Q: What does r²SCAN give for InAl2N3 (P42/mnm)?
A: The volume per atom is 12 Å3/atom.

Task: estimate the HSE06 result for lead zinc sulfide (Pb₁₅ZnS₃₂) (C2, monoclinic).
Answer: calculated energy band gap 0.9 eV

Task: estimate the r2SCAN+rVV10, Reuss's bound at 300 K result for lead gadolinium selenide (PbGd₄Se₃) (I4/mmm, tetragonal).
Answer: r2SCAN Reuss-averaged bulk modulus at 300 K 69.4 GPa

Q: What does r2SCAN+rVV10 give for InGa2Te3 (C2/m)?
A: The calculated density is 5.19 g/cm³, the energy above the lowest-energy combination of other phases is 13 meV atom⁻¹ and the crystal binding energy relative to isolated atoms is 3.10 eV per atom.

Task: estimate the r²SCAN result for the (0 1 0) facet of WTa₃In₂TlKO₁₂ (P1̄, triclinic).
Answer: surface formation energy 0.8 J/m2

Q: What does r²SCAN give for the (2 1 1) facet of Be₈Ge₈P₁₅N (P1, triclinic) (remark: may be polar)?
A: The surface formation energy is 1.2 J/m2.

Task: estimate the r²SCAN result for FeNi₃Pd₂ intermetallic (C2/m, monoclinic).
Answer: formation energy 0.0 eV per atom

Task: estimate the r²SCAN result for GaZnCuSrS₄ (Cc, monoclinic).
Answer: compression modulus 56 GPa

Task: estimate the HSE06 result for V₁₅IrIn₁₅SbO₆₄ (P1, triclinic).
Answer: bandgap calculated with spin–orbit coupling (SOC) 1.66 eV

Task: estimate the PBEsol result for the (1 1 0) facet of potassium nickel phosphide (KNi₂P₄) (I4/mmm, tetragonal) (no spin).
Answer: electron work function 3.4 eV

Task: estimate the r²SCAN result for lanthanum hafnium nitride (La₄HfN₅) (R3̄m, rhombohedral).
Answer: formation energy -1.6 eV per atom

Task: estimate the r²SCAN result for CoZr₃CsP₂Se₂ (P3m1, trigonal).
Answer: calculated density 5.97 g/cm³, crystal binding energy relative to isolated atoms 5.23 eV per atom and D(E_F) 0.197 per eV per atom

Task: estimate the r2SCAN+rVV10 result for GaNi₆Te₈Br₃ (P3̄m1, trigonal).
Answer: calculated density 6.08 g/cm³, energy above the lowest-energy combination of other phases 73 meV atom⁻¹, crystal binding energy relative to isolated atoms 3.48 eV per atom and D(E_F) 0.33 per eV per atom

Task: estimate the HSE06+D3 result for YNdSeS₂ (Pnma, orthorhombic).
Answer: formation energy -2.4 eV per atom

Q: What does r2SCAN+rVV10 give for Th₉O₁₀Te₈ (I4/mmm, tetragonal)?
A: The calculated density is 9.57 g/cm³, the energy above the lowest-energy combination of other phases is 7 meV atom⁻¹ and the crystal binding energy relative to isolated atoms is 6.99 eV per atom.

Task: estimate the r²SCAN result for the (0001) facet of Ba₃La₂Bi₃ intermetallic (P6₃/mcm, hexagonal).
Answer: r2SCAN E_ads(CH₄, molecular) -0.14 eV

Q: What does r2SCAN+rVV10 give for Mg₃SiO (C2/c, monoclinic)?
A: The formation energy is -1.2 eV per atom.

Task: estimate the r²SCAN result for platinum indium silicide (Pt₅InSi) (P4/mmm, tetragonal).
Answer: net magnetization 0.0 μB per atom

Task: estimate the HSE06, as a correction to r2SCAN+rVV10 result for the (112) surface of PbHfGe4O12 (C2/m) (remark: about 0.6 eV less on a face of like energy).
Answer: E_vac − E_VBM (HSE06) 9.06 eV and depth of the HSE06 conduction band edge below the vacuum level at the most stable surface 6.15 eV

Q: What does the study of adsorption in the RPA (on RPBE's orbitals and structures) give for the (001) surface of Ti7Rh10Ga3 (Cm) (sites: 2)?
A: The RPA energy of CO bound to a single surface atom minus that at its lowest-energy other site is -0.10 eV.

Q: What does HSE06, as a correction to r2SCAN+rVV10 give for the (1 0 0) facet of magnesium cadmium telluride (MgCd₃Te₄) (Amm2, orthorhombic)?
A: The HSE06 E_vac − E_VBM at the most stable surface is 5.88 eV and the electron affinity χ calculated with HSE06 is 3.96 eV.

Task: estimate the r2SCAN+rVV10 result for sodium neodymium gallium selenide (NaNdGa₄Se₈) (Fddd, orthorhombic).
Answer: degree of elongation of the equilibrium particle shape 1.12, Wulff shape flatness 1.19, relative area of the most exposed facet family in the Wulff construction 48 %, weighted surface energy of the Wulff shape 0.55 J/m2, E_f of a 5 nm nanoparticle -0.964 eV per atom and sphericity of the equilibrium crystal shape 0.92

Q: What does PBEsol, with faces that a learned potential relaxed and DFT didn't give for lithium indium rhodium fluoride (Li₃In₃Rh₄F₂₄) (R3̄, rhombohedral)?
A: The formation energy of a 5 nm nanoparticle from MLIP-relaxed slabs (no DFT relaxation) is -2.022 eV per atom.

Q: What does r²SCAN give for Ti₇C₆N (Immm, orthorhombic)?
A: The calculated energy band gap is 0.0 eV.

Q: What does r²SCAN give for Ta₁₉Pt₃Zn₈ intermetallic (Cm, monoclinic)?
A: The compression modulus is 197 GPa.

Task: estimate the r²SCAN result for calcium magnesium hafnium oxide (CaMgHf₂O₆) (Pmc2₁, orthorhombic).
Answer: shear modulus of elasticity 85 GPa and E-modulus 218 GPa

Q: What does r2SCAN+rVV10 give for lanthanum copper telluride (LaCuTe₂) (P2₁/c, monoclinic)?
A: The calculated density is 6.85 g/cm³, the energy above the lowest-energy combination of other phases is 45 meV atom⁻¹ and the crystal binding energy relative to isolated atoms is 4.53 eV per atom.

Q: What does the study of a molecule's splitting in DFT (r2SCAN, on a path from the gas that only a learned potential relaxed) give for the (101̄1) facet of Rh₁₂InSb₁₀Se₁₃ (P3, trigonal) (remark: on the SbSe5 side of (10−11))?
A: The dissociative adsorption barrier of gas-phase H₂ (r2SCAN) is 0 eV.

Q: What does r2SCAN+rVV10 give for Al2SnS4 (Pccn)?
A: The degree of elongation of the equilibrium particle shape is 2, the Wulff shape flatness is 1.13, the relative area of the most exposed facet family in the Wulff construction is 36 %, the weighted surface energy of the Wulff shape is 0.30 J/m2 and the E_f of a 5 nm nanoparticle is -0.959 eV per atom.

Task: estimate the r2SCAN+rVV10 result for HfGeSb₆Te₁₂ (P3m1, trigonal).
Answer: compression modulus 29 GPa

Task: estimate the r²SCAN result for the (1 1 0) facet of ScS₂H (I4₁md, tetragonal).
Answer: valence band maximum below the vacuum level 6.5 eV

Task: estimate the r²SCAN result for pseudowollastonite (monocalcium silicate) (C2/c, monoclinic).
Answer: volume per atom 13 Å3/atom
Experiment gives CaSiO3 (C2/c) a volume of 13.28 Å³/atom (diffraction).